DFT results

Calculations on Fe$_2$BaC$_2$ (space group I4/mmm, no. 139) with r2SCAN yield a DOS within ~0.2 eV of E$_F$ of 0.639 states/eV per atom. With r2SCAN, we obtain for Pb$_2$Mg$_2$SSe$_3$ (space group P3m1, no. 156) (at the lattice parameters of Mg$_2$Hg$_2$SSe$_3$) a wavenumber of the lowest-lying optical phonon at the Brillouin zone centre (negative if imaginary) of -39.51 1/cm. With r2SCAN, we obtain for AlHfTi$_6$ (space group P-6m2, no. 187) (remark: without LO-TO splitting) a highest optical phonon frequency at Γ of 284 1/cm. With SevenNet-0 (machine-learned potential), we obtain for Zn3SSeTe (space group Cm, No. 8) (remark: without LO-TO splitting) a highest optical phonon frequency at Γ of 242 1/cm. With rVV10, we obtain for Mn$_2$F$_3$I (space group Cm, no. 8) (remark: not the ground state) an electron effective mass m* of 2.33 mₑ. With r2SCAN+D3(BJ), we obtain for 3R-MoS$_2$ an atomic volume of 17.8 Å³ per atom. As measured, MoS2 (R3m) has a volume of 17.61 Å³/atom (diffraction). With MACE-MPA-0 (machine-learned potential), we obtain for CoMo$_3$ (space group Pm-3n, no. 223) an atomic volume of 14.7 Å³ per atom. Calculations on Cu$_2$ZrCa (space group P4/mmm, no. 123) with AM05 yield a DOS within ~0.2 eV of E$_F$ of 0.928 states/eV per atom. With PET-MAD-S 1.6 (machine-learned potential), we obtain for Sn$_5$SSe$_4$ (space group C2/m, no. 12) (remark: without LO-TO splitting) a highest optical phonon frequency at Γ of 167 1/cm. With PET-OMAD-S (machine-learned potential), we obtain for AuCaP (space group P6$_3$/mmc, no. 194) (remark: without LO-TO splitting) a highest optical phonon frequency at Γ of 262 1/cm. Calculations on hexagonal WSi2 (space group P6222) with evGW@r2SCAN (remark: doubtful: the gap is so narrow that the bands may be crossed or inverted) yield a computed E$_g$ of 0.10 eV. Experimentally, WSi2 (hexagonal, P6222) has a band gap of 0.4 eV (film, resistivity vs temperature). With r2SCAN+D3(BJ), we obtain for TiAl$_2$ZnO$_6$ (space group R3, no. 146) an atomic volume of 9.2 Å³ per atom. With rVV10, we obtain for Bi$_3$SbS$_4$Te$_2$ (space group Pm, no. 6) a bulk elastic modulus of 35 GPa. With PBEsol, we obtain for AlNi$_4$PdP (space group P4/mmm, no. 123) an electron-phonon resistivity at 300 K of 12.0 uOhm cm. Calculations on Li$_6$S$_2$Se (space group I4/mmm, no. 139) (-1.5% (001) biaxial strain) with PET-OMAD-S+D3(BJ) (machine-learned potential) yield an E$_{strain}$ of 2.054 meV/atom and an average in-plane stress (tensile positive) of -1.501 GPa. Calculations on PdSr$_3$Ba$_2$ (space group Immm, no. 71) (-2.4% (001) biaxial strain) with r2SCAN+SOC yield a DOS within ~0.2 eV of E$_F$ of 0.854 states/eV per atom, an E$_{strain}$ of 5.748 meV/atom and an average in-plane stress (tensile positive) of -0.782 GPa. Calculations on HgLi$_2$Te$_2$ (space group I4/mmm, no. 139) with r2SCAN+D3(BJ) yield a heat of formation of -0.62 eV/atom. With r2SCAN, we obtain for Al$_3$InSb$_4$ (space group Pmm2, no. 25) (+1.6% [100] uniaxial strain, lateral dimensions fixed) an E$_{strain}$ of 2.347 meV/atom and a uniaxial tensile stress (negative in compression) of 1.506 GPa. With HSE06, we obtain for inverse perovskite SnSr$_3$O an atomic volume of 27.3 Å³ per atom. With r2SCAN, we obtain for Ti6Nb3NiPd2 (space group Cmmm) (+2.25% shear strain between [100] and [001]) an average nearest-neighbor distance of 2.705 angstrom, a d$_{min}$(Ni–first shell) of 2.680 angstrom and a longest Ni–X distance (X = first-shell neighbor) of 2.758 angstrom. Calculations on Ga$_2$Si$_2$O$_7$ (space group C2/m, no. 12) with mBJ yield an electron effective mass m* of 0.46 mₑ. Calculations on LaSr (space group P-6m2, no. 187) with HSE06 yield a DOS within ~0.2 eV of E$_F$ of 1.410 states/eV per atom and a mean magnitude of the group velocity on the Fermi surface of 2.549 10⁵ m/s. Calculations on Ag2Ga2TeSe3 (space group C2) (on the lattice of Ag2Al2TeSe3) with HSE06 yield a computed minimum direct band gap of 1.346 eV. Calculations on Ti$_3$STe$_5$ (space group P3m1, no. 156) (at the lattice parameters of Hf$_3$STe$_5$) with BEEF-vdW yield a DOS within ~0.2 eV of E$_F$ of 0.592 states/eV per atom. Calculations on Heusler FeCo$_2$Si (-3.6% axial strain in the [001] direction) with OFR2 yield a computed E$_g$ of 0.00 eV. Calculations on SnSrSeO$_6$ (space group P312, no. 149) (at the lattice parameters of CaSnSeO$_6$) with r2SCAN yield a computed minimum direct band gap of 3.424 eV. Calculations on GaInS2 (space group R3m) with PET-OMat-S (machine-learned potential) yield a heat of formation of -0.43 eV/atom. Calculations on B2 AlCo (space group Pm-3m, no. 221) ([110]–[001] shear strain: +1.2%) with PBEsol yield a wavenumber of the lowest-lying optical phonon at the Brillouin zone centre (negative if imaginary) of 331.5 1/cm. Calculations on VClBr$_3$ (space group Pmn2$_1$, no. 31) (3 GPa) with HSE06+D3(BJ) yield a computed E$_g$ of 1.77 eV. With EAM (force field), we obtain for WTi2Al (space group P42/mmc) a bulk elastic modulus of 146 GPa. Calculations on Ag$_2$MgSiSe$_4$ (space group I-42m, no. 121) (+1.5% axial strain in the [001] direction) with N12-SX yield a computed minimum direct band gap of 1.903 eV, an E$_{strain}$ of 0.579 meV/atom and a uniaxial tensile stress (negative in compression) of 0.524 GPa. With HSE06, we obtain for Heusler InCu$_2$Sc (space group Fm-3m, no. 225) (+1% (001) biaxial strain) (remark: without LO-TO splitting) a highest optical phonon frequency at Γ of 234 1/cm.